* NbNiAl₂ [I4̄m2], point defect Ta_Nb, 20% Ta-doped: PBEsol D(E) averaged from about 0.4 eV below to about 0.4 eV above E_F 0.792 states/eV per atom
* Cu₂ScAlO₄ [P2/m], point defect Cu_Al[0], 32 atoms per supercell: vdW-DF-C09 calculated width of the largest electronic gap close to E_F 1.788 eV, calculated electronic gap between occupied and empty levels 0.000 eV
* RuPdGe2 [Pmn21], (010) surface, 17.4 Å film: PBE E_vac − E_F 4.69 eV
* BiSbTe3 [R3m], sheet, 2 layers: PBE+D3(BJ) average nearest-neighbour interatomic distance 3.051 Å, vertical height h between the lowest and highest atoms 17.56 Å, mean layer spacing 10.10 Å
* GeSb₂Se₂Te₂ [R3m], two-dimensional crystal, number of layers: 2: HSEsol (remark: doubtful: the step to a band edge, which was taken from another method's bands, may not hold here) ionization potential (IP) 4.91 eV
* PdSn, (010) thin film, thickness of about 8 Å, with substitution of the outermost Pd by Pt: LDA E_vac − E_F 4.71 eV
* AlB2-type TaB₂, point defect Hf_Ta, +0.75% biaxial strain in the (0001) plane, 1/8 doping: PBEsol D(E) averaged from about 0.4 eV below to about 0.4 eV above E_F 0.311 states/eV per atom
* Ga₄AlP₅ [Imm2], point defect Va_P[0] (next to 2 Al and 2 Ga), 30 atoms per supercell: RPBE (remark: doubtful: the moment doesn't fit the electron count, so bands are partly filled on this k-mesh) total spin magnetic moment of the cell 0.555 μ_B, largest single-site spin moment (m_max) 0.044 μ_B
* C16 Zr₂Ni, point defect Va_Ni[0], 24 atoms per supercell: r2SCAN D(E) averaged from about 0.4 eV below to about 0.4 eV above E_F 1.100 states/eV per atom
* SnGe5Si2 [P3m1], P substituting for Si (site 2 of 2), 1 in 8: optB86b-vdW D(E) averaged from about 0.4 eV below to about 0.4 eV above E_F 0.149 states/eV per atom
* Ca₆Pb₂NSe [Fm3̄m], point defect S_Se, substituted fraction x = 1/4: SevenNet-0 (machine-learned potential) substitution energy -0.71 eV
* In₃GaSe₃S [P3m1], point defect N_S, -3% biaxial strain in the (0001) plane (indexed on the ordered cell), 1 in 4: PBE+D3(BJ) (remark: doubtful: the moment doesn't fit the electron count, so bands are partly filled on this k-mesh) total spin magnetic moment of the cell 0.556 μ_B, largest single-site spin moment (m_max) 0.171 μ_B
* Zr₃S₂Se₄ [R3], point defect As_S (site 2 of 2), substituted fraction x = 1/8: PBE+D3(BJ) (remark: doubtful) substitution energy 2.40 eV
* Al₄PSb₂As [Pmm2]: PBEsol formation energy per atom -0.26 eV per atom
* K2NiF4-type Sr₂CrO₄ (001) surface, film thickness 6.3 Å: PBE E_vac − E_F 2.18 eV
* Ru₂Pt (010) surface [Immm], film thickness 7.6 Å: PBE average nearest-neighbour interatomic distance 2.621 Å, extent of the slab's atomic coordinates along the surface normal 5.658 Å, shortest interatomic contact 2.586 Å
* α-LiAlO₂ (112̄0) surface, film thickness 5.7 Å: HSE06@PBE calculated direct band gap 5.181 eV
* Si₃CGe₂ [Cm], point defect C_Ge[0], 30 atoms per supercell: PBE mean outward NN displacement Δr around the defect -0.341 Å, maximum displacement of a host atom from its unrelaxed position 0.378 Å
* FeCo [Pm3̄m]: PBE (remark: doubtful) D(E) averaged from about 0.4 eV below to about 0.4 eV above E_F 0.694 states/eV per atom, spin polarisation near the Fermi level -54.44 %
* CoCu3 [Pmmm], (110) surface, 6.1 Å film: PBEsol magnetization M 0.37 Bohr magnetons per atom
* AgCu₂Sn (001) surface [Cmcm], film thickness 4.4 Å: r2SCAN E_vac − E_F 4.44 eV
* Ga₄Al₂As₅Sb [P3m1], point defect Ge_As (site 2 of 5), substituted fraction x = 1/15: PBEsol calculated electronic gap between occupied and empty levels 0.000 eV
* Nb₆CN₂ [P312]: PET-MAD-S 1.6 (machine-learned potential) VRH shear modulus G 81.73 GPa, isotropic Young's modulus in the Voigt–Reuss–Hill (VRH) scheme 217.8 GPa, maximum zone-centre vibrational frequency of the computational cell 577.2 cm-1, Nb₂N–Nb₂C mixing energy (P3̄1m endmembers as reference) -16.41 meV/atom, Poisson's ratio (Voigt–Reuss–Hill average) 0.332, polycrystalline longitudinal sound velocity 6.362 km s⁻¹
* Pt₄GeSi₃ [Pmn2₁], point defect Va_Pt[0] (site 3 of 3), 32-atom supercell, referenced to the pure elements: PET-OMat-S (machine-learned potential) E_form 1.67 eV
* HfTi₂N₃ (101̄0) surface [P3̄m1], film thickness 10.6 Å: AM05 (remark: doubtful: it includes the strain energy of another functional's geometry) γ_surf 2.91 J m-2
* RuCuAl4 [R-3m]: r2SCAN D(E) averaged from about 0.4 eV below to about 0.4 eV above E_F 0.378 states/eV per atom
* Cr2F3Cl3 [R3]: rev-vdW-DF2 (remark: doubtful) directionally averaged hole effective mass (harmonic mean) 3.415 m₀
* SrCaZrRuO₆ [I4̄]: SevenNet-0 (machine-learned potential) formation energy per atom -2.51 eV per atom
* GeSiO4 [C2221]: PBEsol length of lattice vector a 7.043 Å, cell parameter along the b axis 7.046 Å, c-axis length 6.997 Å, crystallographic density D_x 3.151 g cm⁻³, average nearest-neighbour interatomic distance 1.660 Å, mean Ge–neighbor distance (4 nearest neighbors) 1.760 Å
* Cs₂InAlBr₂Cl₄ [I4/mmm]: PBEsol crystallographic density D_x 3.751 g cm⁻³, average nearest-neighbour interatomic distance 2.719 Å, length of lattice vector a 7.498 Å, c-axis length 11.17 Å, mean nearest-neighbor distance d_NN(Br) 2.541 Å, mean nearest-neighbor distance d_NN(Cl) 2.324 Å
* sudburyite (PdSb) [P6₃/mmc]: LDA mean atomic volume 19.8 Å³ per atom; vs observed: volume = 20.10 Å³/atom (diffraction)
* KLiTa₂O₆ [R3]: HSE06@PBE calculated E_gap 4.78 eV